First-principles data

* V$_{3}$SnCGe$_{3}$ [#156], same cell size and shape as SnSi$_{3}$CGe$_{3}$: SCAN electronic density of states near the Fermi level (within about 0.2 eV) 0.666 states/eV per atom, DOS spin polarization near E$_{F}$ 98.47 %, largest atomic spin magnetic moment 1.493 μB
* BaAl4GeSi2 [P4/mmm]: HSE electronic density of states near the Fermi level (within about 0.2 eV) 0.388 states/eV per atom
* L12 Mn$_{3}$Ge: GGA-PBEsol electronic density of states near the Fermi level (within about 0.2 eV) 1.125 states/eV per atom, mean Fermi velocity ⟨v$_{F}$⟩ 1.858 10⁵ m/s, DOS spin polarization near E$_{F}$ 63.25 %, largest atomic spin magnetic moment 1.687 μB [measured: ordered moment 0.87 μB (powder, for Mn, saturation magnetisation per Mn)]
* Cu$_{5}$W [#189]: r²SCAN electronic density of states near the Fermi level (within about 0.2 eV) 0.380 states/eV per atom, ħω_p (directional average) 3.102 eV, basal-plane Drude plasma energy ħω_p 3.076 eV, directionally averaged resistivity–mean free path product 19.51 10⁻¹⁶ Ω m², ab-plane ρ × λ 21.80 10⁻¹⁶ Ω m², c-axis resistivity–mean free path product 16.12 10⁻¹⁶ Ω m²
* Ti7Ge [Pm-3]: r²SCAN electronic density of states near the Fermi level (within about 0.2 eV) 1.492 states/eV per atom, Hill-averaged shear modulus G$_{H}$ 30.13 GPa, Hill Young's modulus E$_{H}$ 83.24 GPa, elastic stiffness constant C$_{11}$ 163.1 GPa, elastic stiffness constant C$_{12}$ 93.71 GPa, elastic stiffness constant C$_{44}$ 27.42 GPa
* AgPtMg$_{2}$ [#123]: PBEsol+SOC electronic density of states near the Fermi level (within about 0.2 eV) 0.352 states/eV per atom
* PdAg$_{5}$ [#189]: r2SCAN+rVV10 electronic density of states near the Fermi level (within about 0.2 eV) 0.263 states/eV per atom
* Au2In2BiSb [P-4m2], +3% biaxial strain in the (001) plane: r²SCAN electronic density of states near the Fermi level (within about 0.2 eV) 0.351 states/eV per atom, ⟨σ$_{∥}$⟩ (tension positive) 2.719 GPa
* Ga$_{3}$InAsSb$_{3}$ [#8], at 6 GPa: TASK electronic density of states near the Fermi level (within about 0.2 eV) 0.304 states/eV per atom
* HfZrMoIr [F-43m]: r2SCAN+rVV10 electronic density of states near the Fermi level (within about 0.2 eV) 0.812 states/eV per atom, mean Fermi velocity ⟨v$_{F}$⟩ 4.082 10⁵ m/s
* SnLa$_{3}$N [#44]: r²SCAN electronic density of states near the Fermi level (within about 0.2 eV) 0.617 states/eV per atom
* Rh3CuAl4 [P4/mmm]: optPBE-vdW electronic density of states near the Fermi level (within about 0.2 eV) 0.239 states/eV per atom
* ZnCoLa [#187], same cell size and shape as LaIrZn: LAK (remark: doubtful: the cells may be in different spin or electronic states, so their differences needn't come from the stated change) electronic density of states near the Fermi level (within about 0.2 eV) 0.977 states/eV per atom, mean Fermi velocity ⟨v$_{F}$⟩ 2.812 10⁵ m/s
* RhMn$_{5}$ [#189]: HSE electronic density of states near the Fermi level (within about 0.2 eV) 0.880 states/eV per atom
* AlCu$_{2}$Ti [#194]: PBEsol+SOC electronic density of states near the Fermi level (within about 0.2 eV) 0.441 states/eV per atom
* NiAuMg$_{2}$ [#123]: WC electronic density of states near the Fermi level (within about 0.2 eV) 0.454 states/eV per atom, mean Fermi velocity ⟨v$_{F}$⟩ 7.055 10⁵ m/s